[r2SCAN] Ti2V4TaNbSi8 in Amm2 (remark: doubtful: it includes the strain energy of another functional's geometry): energy of mixing from TiV2NbSi4 and TiV2TaSi4 in the Pmm2 structure = 1.784 meV/atom
[EAM (force field)] Fe3Ni2 in C2/m, (100) facet, film thickness 17.0 Å: surface energy = 1.94 J/m2
[PW91] Cd2HgS2Te in P3m1, (11-20) facet, film thickness 4.3 Å: ionization energy = 5.64 eV
[PBEsol] Janus PtSSe: mean Fermi velocity = 4.145 10⁵ m/s
[PBE] Ba2AgSi3 in Fddd: formation energy = -0.45 eV/atom
[r2SCAN] InGaSb2 in P1: calculated gap between filled and empty levels = 0.037 eV
[HSE06] gallium(II) sulfide, neutral missing Ga atom (V_Ga) in a sheet, supercell of 36 atoms (remark: doubtful): ionization energy = 6.61 eV
[PET-OMat-S (machine-learned potential)] M'-type yttrium tantalate, Hf-on-Y substitution (Hf_Y), site fraction 1/4 (remark: doubtful: it relaxed to a cell whose proportions differ from the given one's by over 8%): substitution energy = 1.55 eV
[PBE] ordered CsSnCl1.5Br1.5 in Amm2: mean electron effective mass = 0.20 m_e
[SCAN] Li2AgAl3O6 in C2/m, neutral Li antisite on the Al site (Li_Al) (site 1 of 2), supercell of 36 atoms: largest spin moment on one atom = 0.315 μB
[PET-OMat-S (machine-learned potential)] LuCoTeSe in P3m1, (11-20) facet, film thickness 3.7 Å: surface energy = 0.34 J/m2
[PBEsol] TiMoSi4 in F222, (110) facet, film thickness 6.0 Å (remark: doubtful: it includes the strain energy of another functional's geometry): surface energy = 2.75 J/m2
[r2SCAN+rVV10] GeSi2 in P3m1, (11-20) facet, H-terminated 7.8 Å slab: electron affinity = 3.34 eV
[PBE] TiWSi4 in F222, (110) facet, film thickness 6.1 Å: work function = 4.29 eV
[PBEsol] manganese disulfide in Fd-3m, Cr-on-Mn substitution (Cr_Mn), 12.5% Cr substitution (remark: doubtful: the average over energy may be far from the value at the Fermi level itself, and can even change the other way): spin polarisation near the Fermi level = 11.73 %
[PBE] B2NP in R3m, (11-20) facet, film thickness 8.7 Å: calculated band gap = 0.26 eV
[LDA] titanium, (10-10)-oriented film, approximately 13 Å thick, with Ta on the outermost Ti sites: work function = 4.41 eV
[LDA] Li9P2N in R-3m: mean electron effective mass = 0.37 m_e
[PET-OMat-S (machine-learned potential)] ordered In0.5Ga0.5P0.5As0.5 in R3m, neutral missing Ga atom (V_Ga), 28-atom supercell, referenced to the pure elements: formation energy = 2.04 eV
[PBE+D3(BJ)] GeSSe in P3m1, sheet, 2 layers: mean distance to the nearest neighbour = 2.478 Å, height between the outermost atoms = 8.806 Å, mean spacing of the layers = 5.879 Å
[vdW-DF-cx] TiNbCN in P3m1, (11-20) facet, film thickness 5.9 Å: work function = 3.40 eV
[PBE] ordered In0.5Al0.5P0.5As0.5 in P3m1: lattice constant a = 4.108 Å, lattice constant c = 6.804 Å, density = 4.137 g/cm³, mean distance to the nearest neighbour = 2.500 Å, mean distance from Al to its 4 nearest neighbours = 2.471 Å
[r2SCAN] TiTaRu2 in P4/mmm, Nb-on-Ti substitution (Nb_Ti), site fraction 1/8: substitution energy = 1.45 eV
[MACE-MPA-0 (machine-learned potential)] cesium oxide in R-3m, (11-20) facet, film thickness 4.2 Å: surface energy = 0.11 J/m2
[r2SCAN] η2-AlCu, (100) facet, film thickness 6.0 Å: calculated band gap = 0.00 eV; vs experimental value: bulk AlCu (C2/m): band gap = 0 eV (metallic, no gap)
[PBE] Sc3Cd in P63/mmc, (0001) facet, film thickness 15.6 Å: mean distance to the nearest neighbour = 3.143 Å, distance between the film's outermost nuclei = 13.03 Å, shortest distance between two atoms = 3.097 Å
[GLLB-SC] beta-gallium selenide: calculated smallest direct gap = 1.751 eV; vs experimental value: smallest direct gap = 1.97 eV (powder, diffuse reflectance)
[PBE] TiCrN2 in P4/mmm: formation energy = -1.09 eV/atom
[PBEsol] CoFe in P21/m, (010) facet, film thickness 7.9 Å: density of states within about 0.2 eV of the Fermi level = 0.979 states/eV per atom, spin polarisation near the Fermi level = -66.56 %, largest spin moment on one atom = 2.732 μB
[r2SCAN] TaNb5Sb6 in Cm: lattice constant a = 12.81 Å, lattice constant b = 3.718 Å, lattice constant c = 11.19 Å, β of the conventional cell = 107.0 °
[r2SCAN] K4ZnP2 in R-3m, Ga substituting for Zn, under +3% of biaxial strain in the (0001) plane (on the ordered crystal's own axes), 1 in 4 (remark: doubtful): net spin moment of the cell = 0.500 μB, largest spin moment on one atom = 0.024 μB
[r2SCAN+rVV10] D0a NbNi3: density of states within about 0.2 eV of the Fermi level = 0.610 states/eV per atom